* rock-salt titanium mononitride: r²SCAN (remark: without LO-TO splitting) top zone-centre optical mode 525 1/cm
* CaGa2GeO6 (R-3), at 3 GPa: r²SCAN atomic volume 11.8 Å³/atom
* GeSb2Te4 (GST-124) (R-3m, No. 166), biaxially strained by +2.4% in the (0001) plane: r²SCAN average DOS within approximately ±0.2 eV of the Fermi level 0.407 states/eV per atom
* orthorhombic cesium lead tribromide: r²SCAN length of lattice vector a 9.847 angstrom, b 4.610 angstrom, c lattice constant 16.95 angstrom, density ρ 5.007 g/cm3, nearest-neighbor distance averaged over all atoms 3.117 angstrom, shortest Pb nearest-neighbour distance 2.867 angstrom [lab value: a = 5.874 Å (perovskite, on the paper's own axes), density = 4.86 g/cm³ (orthorhombic)]
* SnO2 (stannic oxide) (P3221, No. 154), P = 16 GPa: PET-MAD-S 1.6 (machine-learned potential) atomic volume 11.0 Å³/atom [lab value: SnO2 (P42/mnm) at ambient pressure: volume = 11.91 Å³/atom (diffraction)]
* ordered LiMg0.5Cd0.5 (P63/mmc, No. 194): PET-MAD-S 1.6 (machine-learned potential) bulk modulus B 28 GPa
* aluminum gallium nitride (AlGa5N6) (P3m1, No. 156): GFN1-xTB (tight binding) atomic volume 12.9 Å³/atom
* Sc-Hf-Nb compound ScHf2Nb (Pmm2, No. 25), biaxially strained by +1.5% in the (001) plane: GGA-PBE length of lattice vector a 3.165 angstrom, b 5.063 angstrom, c lattice constant 5.470 angstrom, density ρ 9.375 g/cm3, nearest-neighbor distance averaged over all atoms 3.082 angstrom, shortest Hf nearest-neighbour distance 3.063 angstrom